Simulation summary

When omega-phase Ti (ε_[1-100] = +0.5%, uniaxial) is calculated with GFN1-xTB (tight binding), the volume is 18.3 Å³ per atom. Measurements on unstrained Ti (P63/mmc) find a volume of 17.66 Å³/atom (diffraction).
We ran DFT (PBEsol) on Hf2AlNbN4 [I-4m2, No. 119] and found that its energy of formation is -1.45 eV per atom.
When Ca4Te3S [Pm-3m] is calculated with DFT-LDA (remark: doubtful: it includes the strain energy of another functional's geometry), the energy of mixing from CaS and CaTe in the Fm-3m structure is 82.18 meV/atom.
We ran r2SCAN meta-GGA on AgCd [Pm-3m, No. 221] (ε_[111] = -2.4%, uniaxial) and found that its density of states within about 0.2 eV of the Fermi level is 0.238 states/eV per atom, its mean Fermi velocity is 16.02 10⁵ m/s, its Drude plasma energy (mean over directions) is 9.344 eV, its Drude plasma energy (in the basal plane) is 9.301 eV, its Drude plasma energy (along c) is 9.428 eV and its resistivity times mean free path, ρλ (mean over directions) is 9.025 10⁻¹⁶ Ω m².
We ran DFT (PBEsol) on B4PN3 [P-43m, No. 215] and found that its bulk modulus is 288 GPa.
When antifluorite K2O is calculated with DFT (PBEsol), the density is 2.447 g/cm³, the mean distance to the nearest neighbour is 2.748 Å, the lattice constant a is 6.347 Å and the mean distance from the K site to its 4 nearest neighbours is 2.748 Å. Experiment gives K2O (Fm-3m) a density of 2.32 g/cm³ (cubic, 298 K) and a = 6.44 Å (fluorite, X-ray diffraction).
We ran DFT (PBEsol) on wurtzite BN (at p = 16 GPa) and found that its shear modulus (Hill average) is 414.9 GPa, its Young's modulus (Hill average) is 949.1 GPa, its elastic constant C11 is 1048 GPa, its elastic constant C12 is 184.0 GPa and its elastic constant C13 is 89.52 GPa. In the lab, BN (cubic, F-43m) at ambient pressure shows a shear modulus of 405 GPa (polycrystal, 298 K). In the lab, BN (hexagonal, P63/mmc) at ambient pressure shows a Young's modulus of 84 GPa (ceramic, hot-pressed, parallel direction).
We ran DFT (PBEsol) on GaAs and found that its volume is 23.0 Å³ per atom. In experiments on GaAs (F-43m), the volume is 22.59 Å³/atom (diffraction).
When K2NaRhF6 [Fm-3m, No. 225] is calculated with LDA (VWN), the hole mass (harmonic mean over directions) is 5.858 m_e.
We ran PET-OMAD-S (machine-learned potential) on HfSnTe4 [I-4, No. 82] (remark: without LO-TO splitting) and found that its top optical phonon is 193 cm⁻¹.
When InGaAlP3 [P3m1, No. 156] (ε_[0001] = +0.8%, uniaxial) is calculated with DFT (PBEsol), the mean transverse strain is -0.180 %.
We ran PET-OMat-S (machine-learned potential) on KTaO3 [Pm-3m] and found that its volume is 13.1 Å³ per atom. When it is measured, the volume is 12.69 Å³/atom (298 K, diffraction).
When α-Hf (under biaxial strain of +1% in the (0001) plane) is calculated with DFT (PBEsol), the strain normal to the (0001) plane is -0.677 %.
When InGaN2 [R3m, No. 160] (ε_[0001] = -1.5%, uniaxial) is calculated with DFT (PBEsol), the transverse speed of sound in a polycrystal is 3.222 km/s and the elastic Debye temperature is 453.4 K.
We ran r2SCAN meta-GGA on Tl3TaO4 [I-43m, No. 217] and found that its mean electron mass is 0.45 electron masses.
We ran DFT-LDA on KInSe2 [I4/mcm] and found that its calculated smallest direct gap is 1.735 eV. When KInSe2 (C2/c) is measured, the band gap is 2.71 eV (film, UV/visible spectroscopy).